1. cubic pyrochlore calcium pyrotantalate, Si on the O site (next to 4 Ca), site fraction 1/28: HSE06 hybrid DFT calculated maximum gap around the Fermi energy 2.445 eV, calculated HOMO-LUMO gap 0.882 eV, total magnetic moment per cell 2 μ_B
2. hexagonal lanthanum tribromide [P6_3/m, no. 176], Cl on the Br site, site fraction 1/18: HSE06 hybrid DFT calculated maximum gap around the Fermi energy 4.660 eV, calculated HOMO-LUMO gap 4.660 eV; vs expt.: undoped LaBr3 (P63/m): band gap 5.9 eV
3. trigonal Sc2InAl3N6 [P-3m1, no. 164], neutral N self-interstitial, supercell size: 48 atoms: HSE06 hybrid DFT calculated maximum gap around the Fermi energy 1.506 eV, calculated HOMO-LUMO gap 0.000 eV, total magnetic moment per cell 1 μ_B, max. atomic spin moment m_s 0.249 μ_B
4. monoclinic Ti3SnO8 [P2, no. 3]: r2SCAN+D3(BJ)-ATM calculated maximum gap around the Fermi energy 2.849 eV, calculated HOMO-LUMO gap 2.849 eV
5. orthorhombic Pb5S2Se3 [Immm, no. 71], neutral Pb monovacancy (next to 2 S and 4 Se), supercell size: 30 atoms: GGA-PBEsol calculated maximum gap around the Fermi energy 0.447 eV, calculated HOMO-LUMO gap 0.000 eV
6. monoclinic CsAlTe2 [C2, no. 5], I on the Te site (4-fold site), site fraction 1/16: HSE06 hybrid DFT (remark: doubtful) calculated maximum gap around the Fermi energy 1.354 eV
7. WMoSe4 [P-6m2]: HISS calculated maximum gap around the Fermi energy 1.458 eV, calculated HOMO-LUMO gap 1.458 eV; vs expt.: Mo0.5W0.5Se2 (monolayer, P63/mmc): optical gap 1.65 eV (monolayer, 12 K, photoluminescence)
8. rhombohedral ScInN2 [R3m, no. 160], Sb on the N site (site 1 of 8), site fraction 1/24: HSE06 hybrid DFT calculated maximum gap around the Fermi energy 1.029 eV, calculated HOMO-LUMO gap 1.029 eV
9. Cd2Zn2SSe3 [R3m], As substituting for Se (next to 4 Zn), 1 in 12: r2SCAN+D3(BJ) (remark: doubtful: the moment doesn't fit the electron count, so bands are partly filled on this k-mesh) calculated maximum gap around the Fermi energy 1.024 eV, calculated HOMO-LUMO gap 0.000 eV
10. RbZn4As3 [P4/mmm]: r2SCAN meta-GGA calculated maximum gap around the Fermi energy 0.289 eV, calculated HOMO-LUMO gap 0.289 eV; vs expt.: band gap 0.58 eV (polycrystal, Arrhenius fit of intrinsic resistivity above 595 K)
11. trigonal Mg3Cd3Se5Te [P3m1, no. 156], P on the Se site (site 5 of 5), site fraction 1/20: HSE06 hybrid DFT (remark: doubtful: the run may have ended in a false, metastable or unconverged electronic or spin state) calculated maximum gap around the Fermi energy 1.471 eV, calculated HOMO-LUMO gap 0.000 eV, total magnetic moment per cell 0.168 μ_B, max. atomic spin moment m_s 0.271 μ_B
12. rhombohedral PdPbF6 [R-3m, no. 166], neutral Pb monovacancy, supercell size: 32 atoms: r2SCAN+rVV10 calculated maximum gap around the Fermi energy 1.856 eV, calculated HOMO-LUMO gap 0.000 eV